Formula  Symmetry  System  experiment  Method  Remark  Result
ordered InAs0.5Sb0.5  #122  (110)-oriented surface, film thickness 11.2 Å  -  PBEsol  -  ionization potential (IP) 4.7 eV
CGe3  Pmmn  -  -  r²SCAN+rVV10  -  density of electronic states g(E) within roughly 0.4 eV on either side of the Fermi level 0.052 states/eV per atom
Ta2NbVN4  #187  substitutional iron on the vanadium site, site fraction 1/4  -  r2SCAN  doubtful: the moment doesn't fit the electron count, so bands are partly filled on this k-mesh  computed highest occupied to lowest unoccupied eigenvalue gap 0.000 eV
WTi2Si2C5  #160  substitutional germanium on the carbon site (site 3 of 5), site fraction 1/20  -  r2SCAN  -  density of electronic states g(E) within roughly 0.4 eV on either side of the Fermi level 0.293 states/eV per atom
Cu2Ag4ZnO8  #139  -  -  PBEsol  -  density of electronic states g(E) within roughly 0.4 eV on either side of the Fermi level 0.458 states/eV per atom
AgZn4  #12  neutral zinc antisite on the silver site, calculated in a cell of 30 atoms  -  SG4  -  density of electronic states g(E) within roughly 0.4 eV on either side of the Fermi level 0.305 states/eV per atom
La2PdCu3Sn4  #21  substitutional germanium on the tin site (site 2 of 3), site fraction 1/12  -  SevenNet-0 (machine-learned potential)  -  energy of substitution 0.1 eV
NbZn7Se8  #8  short dopant–dopant distance  -  HSE06  -  computed largest gap near EF 0.804 eV; computed highest occupied to lowest unoccupied eigenvalue gap 0.239 eV; M_tot per cell 6 μ_B
CaNi4Sn6  #121  (100)-oriented surface, film thickness 10.1 Å  -  PBEsol  -  specific surface energy 1.0 J m⁻²
BiSb2GaTe6  #1  neutral tellurium antisite on the antimony site (site 2 of 2), 30-atom supercell, referenced to the pure elements  -  HSE06+D3(BJ)  doubtful: it includes the strain energy of another functional's geometry  formation energy E_f 0.9 eV
scandium tantalate  #14  -  -  HSE06  -  computed largest gap near EF 4.132 eV; computed highest occupied to lowest unoccupied eigenvalue gap 4.132 eV
Ca3Zn4  #71  -  -  LDA (VWN)  -  density of electronic states g(E) within roughly 0.4 eV on either side of the Fermi level 0.701 states/eV per atom
PuPt2Si2  P4/nmm  (100) surface, 6.3 Å film  -  LDA  not the ground state  magnetic moment 1.1 μB/atom
Fe2NiGa  I4/mmm  -  -  PBEsol  -  lattice parameter a 3.472 Å; c 7.519 Å
BaCuBi  #109  -  -  LDA  -  density of electronic states g(E) within roughly 0.2 eV on either side of the Fermi level 0.116 states/eV per atom
WPt5Zn4  #123  (110)-oriented surface, film thickness 7.9 Å  -  OFR2  -  density of electronic states g(E) within roughly 0.2 eV on either side of the Fermi level 0.490 states/eV per atom
NbRh2Al3  P4/mmm  (110) surface, 10.4 Å film  -  PBEsol  -  WF 4.6 eV
LiBaSb  P63/mmc  neutral Sb vacancy, 24-atom cell, from the pure elements  -  PBEsol  doubtful  formation energy E_f 3.6 eV
CaMgLa2  #123  substitutional zirconium on the calcium site, site fraction 1/8  -  rMS-RPBEl  doubtful: it includes the strain energy of another functional's geometry  energy of substitution 1.1 eV
Be3ZnTe4  #215  substitutional arsenic on the tellurium site, site fraction 1/32  -  PBEsol  -  energy of substitution 1.1 eV
Ba2IrAgN  #123  neutral iridium vacancy, calculated in a cell of 30 atoms  -  HSE06  -  density of electronic states g(E) within roughly 0.4 eV on either side of the Fermi level 0.408 states/eV per atom
InGa4PN3Sb  #8  -  -  PET-OMat-S (machine-learned potential)  -  cell volume per atom 17 Å³/atom
delafossite silver aluminate  #166  substitutional germanium on the silver site, dopant: Ge, 14.3%  undoped AgAlO2 (3-layer polytype, R-3m): band gap = 3.2 eV (powder, diffuse reflectance)  PBEsol  -  computed largest gap near EF 1.081 eV; computed highest occupied to lowest unoccupied eigenvalue gap 0.000 eV
YAu2In  -  (11-20) film, about 9 Å thick (on the ordered crystal's own axes)  -  r2SCAN  -  WF 4.1 eV
TaCo3  P63/mmc  (0001) surface, 8.2 Å film  -  HSE03  -  density of electronic states g(E) within roughly 0.2 eV on either side of the Fermi level 0.230 states/eV per atom; spin polarization around the Fermi energy -17.03 %; maximum site-projected spin moment 1.586 μ_B
CsUAgSe3  #63  neutral uranium vacancy, 36-atom supercell, referenced to the pure elements  -  LDA  doubtful: it includes the strain energy of another functional's geometry  formation energy E_f 2.4 eV
KMnF3  -  (100) film, about 9 Å thick  -  HSE06  not the ground state  maximum site-projected spin moment 4.446 μ_B
CoNiSn4  #166  -  -  PBEsol  -  elastic stiffness coefficient c33 153.6 GPa; elastic stiffness coefficient c44 50.49 GPa; Poisson's ratio (Voigt–Reuss–Hill average) 0.308; polycrystalline P-wave velocity 4.363 km s⁻¹; vt (polycrystal) 2.300 km s⁻¹; elastic Debye temperature θD 285.1 K
LaAgSeTe  R-3m  (11-20) surface, 11.8 Å film  -  mBEEF  -  electron affinity 3.0 eV
Tl2ZnI4  P21  neutral Tl vacancy (site 1 of 2), 28-atom cell, from the pure elements  -  r2SCAN  -  formation energy E_f 2.4 eV
Hf4VC5  #166  neutral vanadium antisite on the hafnium site (site 2 of 2), 30-atom supercell, referenced to the pure elements  -  r2SCAN  -  formation energy E_f 1.7 eV
Sr2LaAl2Ge4  C2/m  -  -  PET-OMAD-S (machine-learned potential)  -  incompressibility 56 GPa